Simulation summary

* SrMn2As2 (P-3m1), -1% biaxial strain in the (0001) plane: PBEsol (remark: not the ground state) calculated band gap 0.00 eV
* TiTa3Co8 (P3m1), +0.75% uniaxial strain along [0001]: MACE-MPA-0 (machine-learned potential) energy relative to the unstrained cell 0.431 meV/atom, uniaxial stress, positive in tension 1.462 GPa
* Cs1 Hf2 O6 Y1 (P4/mmm): PBE density 7.928 g/cm³, mean distance to the nearest neighbour 2.215 Å, lattice constant a 4.135 Å, lattice constant c 8.265 Å, mean distance from the Hf site to its 6 nearest neighbours 2.084 Å
* Ge1 Si4 (R3m), -2% uniaxial strain parallel to [0001]: PBE volume 20.7 Å³ per atom
* wurtzite GaP (P6_3mc), +0.5% uniaxial strain parallel to [1-100]: PBEsol lowest optical phonon at the zone centre (negative if imaginary) 73.47 cm⁻¹
* Hf2 In1 K1 O6 (P4/mmm): HSE06 calculated band gap 1.25 eV
* HfSSe, sheet, -1% biaxial strain in its plane: r2SCAN ionization energy 6.04 eV
* I-AuBr (I4_1/amd), (110) in-plane biaxial strain of -1%: PBE+D3(BJ) lattice constant a 7.063 Å, lattice constant c 8.981 Å, density 8.213 g/cm³, mean distance to the nearest neighbour 2.432 Å, shortest distance from Br to its first shell of neighbours 2.432 Å, longest distance from Br to its first shell of neighbours 2.432 Å; vs measured: unstrained AuBr (I41/amd): a = 6.94, c = 9.252 Å (diffraction); unstrained AuBr (phase not stated): density = 7.9 g/cm³
* Ba2 Hf1 O6 Ti1 (Fm-3m): SevenNet-l3i5 (machine-learned potential) volume 14.0 Å³ per atom
* Cu1 Te2 Y1 (P3m1), (10-10) in-plane biaxial strain of +2.4%: PET-MAD-S 1.6+D3(BJ) (machine-learned potential) (remark: without LO-TO splitting) highest zone-center phonon 188 cm⁻¹
* Al1 Ga6 In1 P8 (Pm), +0.8% uniaxial strain parallel to [010]: PBE hole mass (harmonic mean over directions) 0.215 m_e, energy relative to the unstrained cell 0.558 meV/atom, uniaxial stress, positive in tension 0.972 GPa
* As4 Ge1 Si1 Sn1 (P2), (001) in-plane biaxial strain of -1.5%: SevenNet-l3i5+D3(BJ) (machine-learned potential) energy relative to the unstrained cell 2.468 meV/atom, mean in-plane stress, positive in tension -1.106 GPa
* Sn3GeTe4 (R3m): PBEsol volume 30.3 Å³ per atom
* α-TiNBr (Pmmn), -3% uniaxial strain along [001]: HSE06 calculated smallest direct gap 1.569 eV
* Ni1 Rb2 Te2 (Immm), +1% uniaxial strain parallel to [010]: MACE-MPA-0 (machine-learned potential) (remark: without LO-TO splitting) highest zone-center phonon 223 cm⁻¹
* Nb3 S8 Ta1 (P2/m): PW91 density of states within about 0.4 eV of the Fermi level 0.560 states/eV per atom